## 2H-molybdenum ditelluride [P6₃/mmc, hexagonal], two-dimensional structure, number of layers: 1
r2SCAN+rVV10 results
calculated Eg (direct): 1.188 eV
experiment: MoTe2 (P63/mmc): smallest direct gap = 1.06 eV (roughly, as the A exciton's energy, at an unstated temperature, by spectroscopic ellipsometry, on exfoliated multilayer flakes)

## In2Al3P3As2 [R3m], (11-20) surface, 6.1 Å film
DFT (PBEsol) results
calculated Eg (direct): 0.567 eV

## Cd₂HgS₂Te [P3m1, trigonal], P_S (next to 3 Cd and 1 Hg), substituted fraction x = 1/8
HSE06 hybrid DFT results
remark: doubtful
total spin moment ms of the cell: 0.000 μB
largest atomic spin magnetic moment: 0.000 μB

## InGaN₂ [R3m, rhombohedral], In_Ga×, vs. pure elements, 28 atoms/cell
revPBE results
remark: doubtful: it includes the strain energy of another functional's geometry
formation energy E_f: 1.24 eV